Simulation summary

When LiCa4B3N6 [Im-3m] is calculated with SCAN+rVV10, the theoretical Eg (direct) is 3.479 eV.
When MgCdZn3S5 [R3m] (-1% biaxial strain in the (0001) plane) is calculated with HSE06 hybrid DFT, the theoretical Eg (direct) is 2.889 eV.
When N2 Si1 Zn1 [No. 156] (+0.75% uniaxial deformation along [11-20]) is calculated with LDA+U, the theoretical Eg (direct) is 1.045 eV.
We ran DD-r2SCANH on Al3 N4 Sc1 [No. 156] (-2% equibiaxial strain in (0001)) and found that its theoretical Eg (direct) is 4.692 eV.
We ran DFT (PBEsol) on Ba1 F1 Na1 S1 [No. 129] (ε = +3.6% along [001], all other strain components zero) and found that its theoretical Eg (direct) is 3.067 eV.
When CdHg2Be2O5 [R3m] is calculated with HSE06 hybrid DFT, the theoretical Eg (direct) is 0.989 eV.
We ran HSE06 hybrid DFT on Mg3 O4 V1 [No. 13] (-3.6% equibiaxial strain in (100)) and found that its theoretical Eg (direct) is 3.779 eV, its largest single-site spin moment (m_max) is 2.281 μB and its average in-plane stress (tensile positive) is -15.45 GPa.
When Hg1 Pb1 S2 [No. 8] is calculated with DD-RSH-CAM, the theoretical Eg (direct) is 2.163 eV.
We ran GW (G0W0 from HSE06) on Al4InP3Se3 [Pmm2] and found that its theoretical Eg (direct) is 2.483 eV.
We ran EV93 on B1 Cl1 Se1 [No. 38] (+1% uniaxial deformation along [010]) and found that its theoretical Eg (direct) is 2.142 eV.
We ran HSE03+SOC on Bi1 Hf2 Na1 O6 [No. 146] and found that its theoretical Eg (direct) is 4.128 eV.
We ran rVV10 on Hf1 Pt2 S3 Se3 [No. 8] and found that its theoretical Eg (direct) is 0.816 eV.
When monoclinic Sc2O3 (-0.75% uniaxial deformation along [001]) is calculated with HSE06 hybrid DFT, the theoretical Eg (direct) is 5.532 eV. As measured, unstrained Sc2O3 (Ia-3) has a band gap of 6.0 eV (approximate).
We ran HSE06+D3(BJ) on Br1 S2 Sb2 Sc1 Se2 [No. 12] (+2% uniaxial deformation along [010]) and found that its theoretical Eg (direct) is 1.768 eV, its elastic strain energy is 2.415 meV atom⁻¹ and its uniaxial stress (tension positive) is 1.637 GPa.
We ran r2SCAN meta-GGA on Sr4Br3Cl5 [Pm] (+1.8% shear strain between [100] and [010]) and found that its theoretical Eg (direct) is 5.599 eV.
We ran HISS on Al1 As4 Ga1 Mg1 Sn1 [No. 82] (at 4 GPa) and found that its theoretical Eg (direct) is 2.298 eV.
When Al3 In1 S4 [No. 186] is calculated with DD-RSH-CAM, the theoretical Eg (direct) is 3.522 eV.
We ran HISS on Ba1 O3 Sn1 [No. 12] and found that its theoretical Eg (direct) is 4.836 eV. In the lab, Ba1 O3 Sn1 (cubic perovskite, Pm-3m) shows a smallest direct gap of 3.57 eV (single crystal, 300 K, STEM-EELS).
We ran evGW0@PBEsol on RbBa2TaO5 [Immm] (-0.8% biaxial strain in the (010) plane) and found that its theoretical Eg (direct) is 4.993 eV.
We ran B1WC on Mg2AlNbO6 [R3] and found that its theoretical Eg (direct) is 5.376 eV.
We ran GW (G0W0 from r2SCAN) on Ge2 Ni1 Pt1 Ti2 [No. 160] and found that its theoretical Eg (direct) is 1.588 eV.
We ran BLYP on Ge2 Ni1 Pt1 Zr2 [No. 115] (keeping the Ti2PtNiGe2 lattice) and found that its theoretical Eg (direct) is 0.748 eV.
When Bi1 O3 Sc1 [No. 148] (at 2 GPa) is calculated with r2SCAN meta-GGA, the theoretical Eg (direct) is 2.751 eV.
When NaCa2BiO [P4/mmm] is calculated with B3PW91, the theoretical Eg (direct) is 1.772 eV.